DFT results

orthorhombic Pt-Zn-Al compound Pt₅Zn₂Al (Pbam) by PBEsol -> bulk modulus K 222 GPa
Sb4SSeTe4 (R3m) by HSE06+D3(BJ) -> calculated maximum gap around the Fermi energy 0.242 eV, calculated occupied-unoccupied gap 0.242 eV
monoclinic strontium calcium selenide (SrCa₅Se₆) (C2/m), (010)-oriented surface, 12.6 Å film by HISS -> calculated minimum direct band gap 3.121 eV
IrRh2Pt (P4/mmm), (110) surface, 5.7 Å film by HSEsol+SOC (remark: doubtful: it includes the strain energy of another functional's geometry) -> surface energy per unit area 2.94 J/m2
tetragonal Ti-Al compound Ti₄Al₅ (I4/mmm), neutral point defect Ti_Al (next to 8 Al and 4 Ti), 27-atom cell, Al-rich by r2SCAN -> formation enthalpy 1.84 eV
V2Fe3Ge (P63/mmc) by PBEsol -> density of states within about 0.4 eV of the Fermi energy 1.091 states/eV per atom, degree of spin polarisation around EF 8.57 %, highest spin moment of any atom 1.514 Bohr magnetons
orthorhombic AgSbS (Pnma), point defect N_S, 1 in 8 by PBEsol+D3(BJ) (remark: doubtful: it includes the strain energy of another functional's geometry) -> substitution energy 2.17 eV
Y2Sc5N7 (C2/m), (100) surface, 10.2 Å film by PBEsol -> electron affinity (EA) 2.48 eV
Ti6ZnAs2 (P31m), neutral As vacancy, 54-atom cell, from the pure elements by r2SCAN+SOC (remark: doubtful: it includes the strain energy of another functional's geometry) -> formation enthalpy 4.61 eV
tetragonal barium gold aluminum germanide (BaAuAl₂Ge) (I4mm), point defect As_Ge, 1 in 5 by PBEsol -> substitution energy -0.35 eV
scandium zirconium nitride (Sc₂Zr₂N₃), (001) surface slab, about 11 Å thick (on the ordered crystal's own axes) by r2SCAN -> work function φ 3.49 eV
cubic Hf-Co-Ni compound HfCoNi₄ (F-43m), neutral point defect V_Hf, 24-atom cell by HSEsol -> density of states within about 0.4 eV of the Fermi energy 0.455 states/eV per atom, degree of spin polarisation around EF -50.36 %, total magnetization of the cell 14.47 Bohr magnetons, highest spin moment of any atom 2.381 Bohr magnetons
V10Mo (C2/m), (100) surface, 5.3 Å film by r2SCAN -> work function φ 3.61 eV
ordered W₀.₄Mo₀.₆Se₂, point defect Te_Se (site 2 of 5) in a sheet, 1 in 20 by HSE06 -> calculated maximum gap around the Fermi energy 1.962 eV, calculated occupied-unoccupied gap 1.962 eV
orthorhombic ordered Mg₀.₄Zn₀.₆S (100) surface (Imm2), 5.8 Å film by LDA -> ionization energy 6.13 eV
cubic Li-Ta-Co-Ga compound LiTaCoGa (110) surface (F-43m), 10.3 Å film by MACE-MPA-0 (machine-learned potential) -> surface energy per unit area 1.88 J/m2
stannite-type Cu₂CoSnSe₄, point defect Bi_Sn, 1 in 4 by PBEsol (remark: doubtful) -> total magnetization of the cell 0.228 Bohr magnetons, highest spin moment of any atom 1.782 Bohr magnetons
tetragonal ordered Hf₀.₈Ti₀.₂C (I4/m), point defect Sc_Ti, 1 in 4 by PBEsol -> density of states within about 0.4 eV of the Fermi energy 0.162 states/eV per atom
monoclinic ordered Cs₂Cd₀.₅Zn₀.₅Pb (C2/m), point defect Ag_Cd, 1 in 4 by PBEsol (remark: doubtful: the moment doesn't fit the electron count, so bands are partly filled on this k-mesh) -> total magnetization of the cell 0.750 Bohr magnetons, highest spin moment of any atom 0.061 Bohr magnetons
triclinic hafnium germanide (Hf₃Ge) (P1) by HSE03 -> density of states within about 0.4 eV of the Fermi energy 0.688 states/eV per atom
trigonal Hf₂ZrS₃Se₃ (P31m) by rev-vdW-DF2 -> CBM effective mass 0.55 m₀
orthorhombic scandium cobalt arsenide (Sc₂CoAs) (Amm2), (010)-oriented surface, 10.7 Å film by PBEsol -> surface energy per unit area 1.62 J/m2
orthorhombic copper tin telluride (Cu₂SnTe₃) (Imm2), point defect Pb_Cu, 1 in 10 by vdW-DF2 (remark: doubtful: it includes the strain energy of another functional's geometry) -> substitution energy 0.46 eV
cubic Sc-Ni-Cu compound ScNi₄Cu (F-43m), neutral point defect V_Ni, 24-atom cell by r2SCAN+rVV10 -> degree of spin polarisation around EF -36.59 %, total magnetization of the cell 4.861 Bohr magnetons, highest spin moment of any atom 0.457 Bohr magnetons
VMo4 (C2/m), (010) surface, 6.6 Å film by rev-vdW-DF2 -> work function φ 5.11 eV
Fe10Si, (100) film, about 10 Å thick by BLYP -> density of states within about 0.2 eV of the Fermi energy 0.995 states/eV per atom, degree of spin polarisation around EF -14.05 %, highest spin moment of any atom 2.771 Bohr magnetons
orthorhombic barium tin sulfide (BaSnS₃) (Pnma), (010)-oriented surface, 3.9 Å film by HSEsol -> ionization energy 7.04 eV
orthorhombic ordered W₀.₅Mo₀.₅Ge₀.₅Si₁.₅ (010) surface (Cmcm), 7.9 Å film by HISS -> density of states within about 0.2 eV of the Fermi energy 0.201 states/eV per atom
monoclinic ordered AuAl₀.₅Ga₀.₅GeSe₄ (C2) by HSE06 -> calculated band gap Eg 1.77 eV
orthorhombic K-Au-Sn compound KAu₃Sn₃ (010) surface (Pmmn), 11.5 Å film by LDA -> density of states within about 0.2 eV of the Fermi energy 0.380 states/eV per atom
triclinic chromium tungsten osmium sulfide (CrW₅Os₂S₈) (P1) by PBEsol -> density of states within about 0.4 eV of the Fermi energy 0.432 states/eV per atom, G_VRH 87.61 GPa, E_VRH 226.5 GPa, largest normal-mode wavenumber at the simulation cell's Brillouin-zone center 502.3 cm-1, formation energy referenced to the P-1 phases of W₃OsS₄ and Cr₃OsS₄ 5.649 meV atom⁻¹, Poisson's ratio (Voigt–Reuss–Hill average) 0.292
AlB2-type ZrB2 (P6/mmm) by r2SCAN -> unit-cell edge length a 3.168 Å, unit-cell edge length c 3.551 Å [experiment: a = 3.169, c = 3.53 Å]